DFT results

[DFT-PBEsol] NaYAsBr (P4/mmm), -2% biaxial strain in the (001) plane: unit cell dimension a = 3.963 angstrom, lattice parameter c = 6.015 angstrom, mass density = 4.688 g/cm³, avg. NN distance rNN = 2.802 angstrom, smallest first-neighbour distance of sodium = 2.802 angstrom, longest Na bond length in the first coordination shell = 3.008 angstrom
[DFT-PBEsol] GeSiO4 (I-4): atomic volume = 15.4 Å³ per atom
[r2SCAN+rVV10] h-BN (P63/mmc): conduction-band effective mass = 0.54 mₑ
[DFT-PBE] ZnSiO3 (Ibam): atomic volume = 14.4 Å³ per atom [observed: ZnSiO3 (C2/c): volume = 11.05 Å³/atom (diffraction)]
[AM05] monoclinic Tl2SnGeCl6 (Pm): atomic volume = 29.4 Å³ per atom
[PBE+D3(BJ)] SbVSe4 (P-6m2), +2% biaxial strain in the (0001) plane, other dimensions held: avg. NN distance rNN = 2.672 angstrom, smallest first-neighbour distance of selenium = 2.556 angstrom, longest Se bond length in the first coordination shell = 2.789 angstrom
[DFT-PBEsol] monoclinic ordered NiSi0.25Ge0.75 (Pm), -2.4% (100) biaxial strain (remark: doubtful): ΔE vs. the undeformed cell = 10.90 meV atom⁻¹
[DFT-PBEsol] rhombohedral InBN2 (R3), in the ScBN2 lattice (remark: doubtful): DOS near EF (about ±0.4 eV) = 0.108 states/eV per atom
[MACE-MPA-0 (machine-learned potential)] theta-Al2O3: atomic volume = 9.7 Å³ per atom [observed: volume = 9.37 Å³/atom (diffraction)]
[DFT-PBEsol] trigonal ScInGa2O6 (P-3m1), -1% (10-10) biaxial strain: ΔE vs. the undeformed cell = 2.193 meV atom⁻¹, average in-plane normal stress (+ tensile, − compressive) = -2.812 GPa
[DFT (r2SCAN)] orthorhombic TaNb2C3 (Immm): atomic volume = 11.2 Å³ per atom
[DFT-PBE] orthorhombic ordered CsCl0.25Br0.75 (Cmmm): atomic volume = 40.9 Å³ per atom